Computed values

| crystal | space group | case | method | result | observed |
|---|---|---|---|---|---|
| Ca3TlN | Pm-3m | - | r2SCAN meta-GGA | energy of formation -0.8 eV per atom | - |
| aragonite-type SrCO3 | - | - | HSE06 hybrid DFT | computed least direct gap 6.46 eV | - |
| Ti4C3O | R-3m | - | r2SCAN meta-GGA | volume 10 Å³ per atom | - |
| MnC4H2N8·6H2O | P-1 | - | r2SCAN+rVV10 | volume 9 Å³ per atom | volume 9.39 Å³/atom (293 K, diffraction) |
| Ca2Al3Si | R-3m | (01-15) surface | r2SCAN meta-GGA | work function 3.3 eV | - |
| Li2Sn(OH)6 | P21/c | - | HSE06 hybrid DFT | computed band gap 5.9 eV | - |
| Mn2FeAl3 | P4/mmm | (102) surface plane | r2SCAN meta-GGA | work function 4.4 eV | - |
| ZrGeO4 | I41/a | - | HSE06 hybrid DFT | computed band gap 5.8 eV | - |
| Rb2PtTe2 | Immm | - | r2SCANh | energy of formation -1.0 eV per atom | - |
| Ca3Al2N4 | C2/c | - | G0W0@HSE06 | least direct gap by G0W0 from HSE06 4.70 eV; excess of the least direct gap over the band gap by G0W0 from HSE06 0.00 eV | - |
| C14 WFe2 | - | - | PBEsol+DMFT at 600 K with a fixed double counting | magnetic ions' share of the states at the poorer edge of the gap by DMFT, taken as 0 if there is no gap or a wide band sets it 0.00 %; mean lasting moment of the Fe atoms by DMFT 0.76 μB | - |
| Li4MgGe | P-3m1 | - | the RPA on the bulk modulus (on r2SCAN's orbitals) | bulk modulus by the RPA 30.2 GPa | - |
| Zn3Al2Te6 | R3 | - | G0W0 with spin-orbit coupling | computed band gap 2.7 eV | - |
| VMn2B4 | Immm | (112) surface | r2SCAN meta-GGA | work function 4.8 eV | - |
| YFe3Al9 | C2/m | - | r2SCAN meta-GGA | density 4.24 g/cm³; energy above competing phases -3 meV/atom; cohesive energy 4.22 eV/atom; states at Fermi level 0.33 per eV per atom | - |
| In3AsP2 | Cc | - | r2SCAN+rVV10 | computed band gap 0.7 eV | - |
| TaMn3 | P3m1 | - | r2SCAN meta-GGA | density 10.23 g/cm³; energy above competing phases 22 meV/atom; cohesive energy 4.45 eV/atom; states at Fermi level 0.62 per eV per atom | - |
| Sr4Sb2O | I4/mmm | - | r2SCAN+rVV10 | bulk modulus 39 GPa | - |
| Na4CuO3 | Cc | - | spin-polarised G0W0@HSE06 | margin from the conduction edge up to the lowest empty d level by G0W0 from HSE06 0.55 eV | - |
| Rb2VO3 | Cmcm | (111) surface plane | r2SCAN meta-GGA | surface energy 0.4 J/m² | - |
| antifluorite Ag2Te | - | - | r2SCAN meta-GGA | bulk modulus 56 GPa | Ag2Te (monoclinic beta-Ag2Te, P21/c): bulk modulus 66.48 GPa (powder, 300 K, high-pressure XRD) |
| PdSbO4 | I41md | (310) surface | r2SCAN+rVV10 | surface energy 1.3 J/m² | - |
| Hf3Zr2Ni2 | C2/m | (10-1) surface plane, ISPIN = 1 | r2SCAN meta-GGA | work function 3.7 eV | - |
| CaCo2O4 | I41/a | - | r2SCAN+U | volume 11 Å³ per atom | - |